Q: What does DFT (r2SCAN) give for double perovskite Ba2ScSbO6?
A: The V/N is 14 Å³ per atom.

Q: What does DFT (r2SCAN) give for K3MnO3 (P21/c)?
A: The V/N is 18 Å³ per atom.
Experiment gives it a volume of 18.13 Å³/atom (diffraction).